First-principles data

FrCuO2 [Cmcm] by r²SCAN+D4 -> calculated lowest direct band-gap energy E_dir 1.598 eV
CsAu2P [Cmcm] by HSE -> calculated lowest direct band-gap energy E_dir 1.683 eV
ZrTiO4 (zirconium titanate) [I41md], (110)-oriented surface, slab thickness = 9.4 Å by HSEsol -> calculated lowest direct band-gap energy E_dir 4.658 eV; vs experiment: bulk ZrTiO4 (alloy, Pbcn): band gap 3.65 eV (diffuse reflectance at room temperature)
PbBiO2F [P21/m], (001)-oriented surface, slab thickness = 14.4 Å by GGA-PBEsol -> calculated lowest direct band-gap energy E_dir 2.529 eV
MgZnS2 [I-42d] by GGA-PBEsol -> calculated lowest direct band-gap energy E_dir 2.682 eV
SrNbNO2 [I4cm] by HSE -> calculated lowest direct band-gap energy E_dir 2.935 eV; vs experiment: SrNbNO2 (perovskite, I4/mcm): band gap 1.8 eV (powder, UV-vis diffuse reflectance spectroscopy)
Ca2W2N5 [C2/m], (110)-oriented surface, slab thickness = 14.0 Å by r²SCAN -> calculated lowest direct band-gap energy E_dir 0.449 eV
Na3BrI2 [I4/mmm] by HSE -> calculated lowest direct band-gap energy E_dir 4.705 eV
ZnTe (zinc telluride) [Pmmn] by BEEF-vdW -> calculated lowest direct band-gap energy E_dir 1.022 eV; vs experiment: ZnTe (sphalerite, F-43m): band gap 2.25 eV (at Γ)
ScInSe2 [R3m], (11-20)-oriented surface, slab thickness = 5.7 Å by MVS -> calculated lowest direct band-gap energy E_dir 1.234 eV
BaSnO3 (barium metastannate) [C2/c] by r²SCAN -> calculated lowest direct band-gap energy E_dir 3.185 eV; vs experiment: BaSnO3 (Pm-3m): smallest direct gap 3.5 eV (single crystal, onset of direct absorption, approximate, ellipsometry)
TaN (tantalum(III) nitride) [I41md], (110)-oriented surface, slab thickness = 5.1 Å by HISS+SOC -> calculated lowest direct band-gap energy E_dir 1.000 eV